Simulation summary

RaBe2As2 (I4/mmm) by PET-MAD-S 1.6 (machine-learned potential) → atomic volume 21 Å³/atom
Cs2NaLiTeSe (I212121) by DD-PBE0+SOC → calculated band gap 3.4 eV
ordered GaAs0.25P0.75 (P-43m) by PET-OMAD-S (machine-learned potential) → ΔH_mix relative to GaP (F-43m) and GaAs (F-43m) 4.980 meV/atom
molybdenum nitride (MoN) (P63/mmc), +1.5% uniaxial strain parallel to [0001] by hybrid DFT (HSE06) → atomic volume 10 Å³/atom [observed: unstrained MoN (P63mc): volume = 10.01 Å³/atom (diffraction)]